At the GGA-PBEsol level, TaMoO<sub>4</sub> in Cmmm, #65 shows a V/N of 11.3 Å³ per atom.
In experiments on unstrained Ta2O5 (Pmmm), the volume is 12.73 Å³/atom (diffraction). At the GGA-PBEsol level, Ta2O5 in Pmmn (+1% biaxial strain in the (100) plane) shows a V/N of 14.0 Å³ per atom.
When Ge (Fd-3m) is measured, the volume is 22.63 Å³/atom (diffraction). According to GGA-PBE, diamond-cubic Ge in Fd-3m has a V/N of 23.9 Å³ per atom.
Experiment gives Li2FeSiO4 (Pmn21) a volume of 10.44 Å³/atom (diffraction). According to PET-OMat-S (machine-learned potential), Li2FeSiO4 in Amm2 has a V/N of 10.7 Å³ per atom.
According to PET-MAD-S 1.6 (machine-learned potential), LuNi<sub>2</sub>Si<sub>2</sub> in I4/mmm, #139 ((001)-plane biaxial strain: -3%) has a V/N of 13.8 Å³ per atom.
When unstrained PbF2 (Pnma) is measured, the volume is 15.91 Å³/atom (diffraction). At the GGA-PBEsol level, α-lead(II) fluoride ((001)-plane biaxial strain: +2.4%) shows a V/N of 16.1 Å³ per atom.
According to DFT-LDA, Zn<sub>2</sub>SeTe in P3m1, #156 ((11-20)-plane biaxial strain: +1.5%) has a V/N of 25.0 Å³ per atom.
According to DFT-LDA, B2NP in P3m1 has a V/N of 8.5 Å³ per atom.
According to PET-OMat-S (machine-learned potential), CuMgSe<sub>2</sub> in R3m, #160 has a V/N of 23.8 Å³ per atom.
At the PET-OMat-S (machine-learned potential) level, NaNi<sub>4</sub>Sb<sub>12</sub> in Im-3, #204 shows a V/N of 23.5 Å³ per atom.
As measured, unstrained TaNO (C2/m) has a volume of 13.51 Å³/atom (diffraction). According to MACE-MPA-0 (machine-learned potential), γ-TaNO (uniaxial strain ε = +1.6% along [001]) has a V/N of 13.9 Å³ per atom.
Measurements on MnCoP (Pnma) find a volume of 11.68 Å³/atom (diffraction). At the SevenNet-l3i5 (machine-learned potential) level, MnCoP in P-62m, #189 shows a V/N of 11.3 Å³ per atom.
Experimentally, unstrained MnN2O6 (Pa-3) has a volume of 11.85 Å³/atom (diffraction). At the GGA-PBEsol level, MnN<sub>2</sub>O<sub>6</sub> in Pa-3, #205 (uniaxial strain ε = +1% along [111]) shows a V/N of 12.5 Å³ per atom.
According to SevenNet-0 (machine-learned potential), YScInAlO<sub>6</sub> in R3, #146 (uniaxial strain ε = -1.5% along [1-100]) has a V/N of 12.1 Å³ per atom.
According to BLYP, SnSiGe2O8 in P-1 (+1% biaxial strain in the (001) plane) has a V/N of 10.4 Å³ per atom.
According to GGA-PBEsol, Sr<sub>2</sub>LaNbO<sub>6</sub> in Pmm2, #25 ((001)-plane biaxial strain: +1.5%) has a V/N of 17.3 Å³ per atom.
At the GGA-PBEsol level, YAl2N3 in P-3m1 shows a V/N of 10.3 Å³ per atom.
When unstrained CO2 (Pa-3) is measured, the volume is 14.82 Å³/atom (150 K, diffraction). At the GGA-PBEsol level, α-cristobalite-like carbon dioxide ((001)-plane biaxial strain: -2.4%) shows a V/N of 7.3 Å³ per atom.
According to GGA-PBE, Cr<sub>5</sub>NiTe<sub>6</sub> in P-3m1, #164 has a V/N of 22.0 Å³ per atom.
Experimentally, YAlO3 (P63/mmc) has a volume of 12.34 Å³/atom (diffraction). At the GGA-PBE level, yttrium orthoaluminate in I4/mcm, #140 shows a V/N of 10.3 Å³ per atom.
Experimentally, NiCO3 (R-3c) has a volume of 8.98 Å³/atom (diffraction). According to r²SCAN, gaspéite (nickel carbonate) (FM) has a V/N of 8.9 Å³ per atom.
According to GGA-PBE, Hf<sub>2</sub>TiNb<sub>2</sub>N<sub>5</sub> in Immm, #71 ((010)-plane biaxial strain: +0.75%) has a V/N of 11.0 Å³ per atom.
In the lab, SiO2 (P3221) shows a volume of 12.56 Å³/atom (diffraction). At the GGA-PBE level, quartz (silica) in P3<sub>2</sub>21, #154 shows a V/N of 13.4 Å³ per atom.
At the MACE-MPA-0 (machine-learned potential) level, HfZr<sub>2</sub>TiO<sub>8</sub> in Amm2, #38 (P = 4 GPa) shows a V/N of 11.1 Å³ per atom.